## cubic barium fluoride, under an applied pressure of 10 GPa
PET-OMAD-S (machine-learned potential) results
lattice thermal conductivity at 300 K, averaged over x, y and z: 19.36 W/m·K
mean κ_lat of the monoisotopic crystal at T = 300 K: 19.53 W/m·K
expt.: BaF2 (cubic, Fm-3m) at ambient pressure: thermal conductivity 11.7 W/(m K) (286 K)

## zincblende boron phosphide
PBEsol results
lattice thermal conductivity at 300 K, averaged over x, y and z: 505.3 W/m·K
mean κ_lat of the monoisotopic crystal at T = 300 K: 565.4 W/m·K
expt.: thermal conductivity 490 W/(m K) (295 K, time-domain thermoreflectance)

## ordered Mg₀.₅Zn₀.₅O in R-3m, (11-20) in-plane biaxial strain of -0.75%
PBEsol results
remark: doubtful
lattice thermal conductivity at 300 K, averaged over x, y and z: 11.53 W/m·K
phonon thermal conductivity along the c-axis at 300 K: 9.625 W/m·K
mean κ_lat of the monoisotopic crystal at T = 300 K: 11.85 W/m·K

## Al3P2Sb in I-4m2
PET-OMat-S (machine-learned potential) results
lattice thermal conductivity at 300 K, averaged over x, y and z: 24.89 W/m·K
lattice thermal conductivity perpendicular to the c axis at 300 K: 29.51 W/m·K
mean κ_lat of the monoisotopic crystal at T = 300 K: 25.16 W/m·K